Within r²SCAN, lanarkite-type Pb2MoO5 (uniaxial strain ε = +2% along [010]) is found to have a calculated band gap Eg of 3.1 eV. Measurements on unstrained Pb2MoO5 (C2/m) find a band gap of 4.25 eV (single crystal, optical absorption edge).
Within r2SCAN+rVV10, CdSTe4 [#31] is found to have an average DOS within approximately ±0.4 eV of the Fermi level of 0.524 states/eV per atom.
Within r²SCAN, MoReS3Te [#156] ((0001) plane strained biaxially by -1.5%) is found to have an average DOS within approximately ±0.2 eV of the Fermi level of 0.293 states/eV per atom.
Within PBE, In6AlP7 [#160] (lattice fixed to that of Ga6AlP7) is found to have an average nearest-neighbor distance of 2.370 Å and a mean bond length between the In site and its 4 nearest neighbours of 2.402 Å.
cuprite Cu2O (uniaxial strain ε = -1.5% along [001]) was studied in PBE+D3(BJ), where its total energy per atom referenced to zero strain equals 0.187 meV atom⁻¹ and its uniaxial normal stress (compression negative) equals -0.278 GPa.
PtNi6CuAl8 [#47] was studied in r²SCAN (remark: doubtful: it includes the strain energy of another functional's geometry), where its E_form equals -0.7 eV atom⁻¹.
rocksalt NbC [#225] was studied in SCAN, where its average DOS within approximately ±0.2 eV of the Fermi level equals 0.359 states/eV per atom, its average electron speed at the Fermi level equals 8.334 10⁵ m/s, its Drude plasma energy ħω_p averaged over directions equals 7.568 eV and its ρ0λ averaged over transport directions equals 7.259 10⁻¹⁶ Ω m².
Within rev-vdW-DF2, PbHgS2 [R3m] is found to have an elastic-constant Debye temperature TD of 124.4 K.
Within PBEsol, Ga [#64] (uniaxial strain ε = +2% along [010]) (remark: without LO-TO splitting) is found to have a top zone-centre optical mode of 236 cm⁻¹. Measurements on unstrained Ga (Cmce) find a highest zone-centre phonon of 246 cm⁻¹ (Raman scattering).
Within PBE, ThCr2Si2-type PrCo2Si2 is found to have an average DOS within approximately ±0.2 eV of the Fermi level of 1.462 states/eV per atom, an electron spin polarization in an energy window around EF of 46.80 % and a largest on-site spin moment of 1.851 μ_B.
Nb3Ru2Al7 [Fmmm] (-0.5% biaxial strain in the (100) plane) was studied in r²SCAN, where its lattice constant a equals 5.487 Å, its b lattice parameter equals 8.152 Å, its cell length c equals 16.45 Å, its density ρ equals 6.044 g cm⁻³, its average nearest-neighbor distance equals 2.716 Å and its shortest Al nearest-neighbour distance equals 2.721 Å.
vacancy-ordered double perovskite Cs2TeCl6 [#225] (ε = -1.5% along [110], all other strain components zero) was studied in LDA, where its total energy per atom referenced to zero strain equals 0.765 meV atom⁻¹ and its uniaxial normal stress (compression negative) equals -0.596 GPa.
orthorhombic MgSiN2 was studied in PET-OMat-S (machine-learned potential), where its cell volume per atom equals 11 Å3/atom.
NbV2MoO6 [#146] was studied in RPBE (remark: doubtful: it includes the strain energy of another functional's geometry), where its E_form equals -1.9 eV atom⁻¹.
Within PET-OMAD-S (machine-learned potential), PtZnSeTe [#123] is found to have an E_form of -0.2 eV atom⁻¹.
Pb2AlNbO6 [#123] was studied in PBEsol, where its density ρ equals 8.632 g cm⁻³, its average nearest-neighbor distance equals 2.082 Å, its lattice constant a equals 3.942 Å, its cell length c equals 7.801 Å and its mean bond length between the Al site and its 6 nearest neighbours equals 1.955 Å.